Formula & Space group & Case & Functional & Remark & ΔH$_f$ [eV atom⁻¹] & experiment \\
\hline
CdPbH3F3 & Pmmm & - & DFT-PBE & doubtful: it includes the strain energy of another functional's geometry & -0.7 & - \\
lead(II) metasilicate (PbSiO$_3$) & Cmcm, No. 63 & - & rev-vdW-DF2 & doubtful: it includes the strain energy of another functional's geometry & -2.0 & PbSiO3 (phase not stated): formation enthalpy -1145.7 kJ/mol, or -2.3749 eV/atom (298 K) \\
HfZrWC & P$\bar{6}$m2, No. 187 & - & vdW-DF2 & doubtful: it includes the strain energy of another functional's geometry & -0.2 & - \\
wurtzite germanium carbide & P6$_3$mc, No. 186 & - & DFT-PBEsol & doubtful: it includes the strain energy of another functional's geometry & 0.4 & - \\
SnGeSeTe & R3m, No. 160 & - & DFT-PBEsol & - & -0.3 & - \\
Ga$_2$PAs & R3m, No. 160 & R3m-ordered, unlike-pair fraction 12% & DFT-PBE & - & -0.3 & - \\
TiBi2FeO6 & C2/m & - & DFT-PBEsol & - & -1.7 & - \\
MnFePt$_3$Ni$_3$ & P$\bar{4}$m2, No. 115 & - & WC & doubtful: it includes the strain energy of another functional's geometry & -0.2 & - \\
Al2TaNbO8 & P2 & - & MACE-MPA-0 (machine-learned potential) & - & -3.0 & - \\
delta-caesium lead triiodide & - & - & DFT-PBEsol & - & -1.2 & formation enthalpy -538.9 kJ/mol (solution calorimetry in DMSO) \\
VCuI2F & P2/m & - & DFT-r2SCAN & - & -1.1 & - \\
Pd$_3$Nb$_2$Se$_8$ & Pbam, No. 55 & - & DFT-r2SCAN & - & -0.7 & - \\
Fe$_2$HgCd & Fm$\bar{3}$m, No. 225 & - & MACE-MPA-0 (machine-learned potential) & not the ground state & 0.5 & - \\
KNa4LiSb2 & R-3m & - & DFT-PBEsol & - & -0.4 & - \\
LiMg2Ag & Fm-3m & - & vdW-DF-C09 & - & -0.2 & - \\
ZrVC$_2$ & P4/mmm, No. 123 & - & DFT-PBEsol & - & -0.5 & - \\
LiNbO3 & Pna21 & - & SevenNet-l3i5 (machine-learned potential) & - & -2.5 & LiNbO3 (hexagonal, R3c): formation enthalpy -1365.2 kJ/mol (298 K) \\
YSc$_4$GaN$_6$ & Cm, No. 8 & - & DFT-PBEsol & - & -1.7 & - \\
In$_2$GeSnO$_7$ & Cm, No. 8 & - & DFT-PBEsol & - & -1.7 & - \\
Cr$_4$Co$_4$Ga$_7$ & I4/mmm, No. 139 & - & DFT-PBE & - & 0.0 & - \\
HfTeSe$_2$ & - & free-standing 2D crystal & DFT-r2SCAN & doubtful: it includes the strain energy of another functional's geometry & -1.0 & - \\
K5Fe2MnO6 & I-42d & - & PBE+U & - & -1.6 & - \\
Pb$_3$ZrTi$_2$O$_9$ & Pm, No. 6 & - & TPSS & doubtful: it includes the strain energy of another functional's geometry & -2.4 & - \\
GaAlSe$_3$ & C2/m, No. 12 & - & DFT-PBE & - & -0.6 & - \\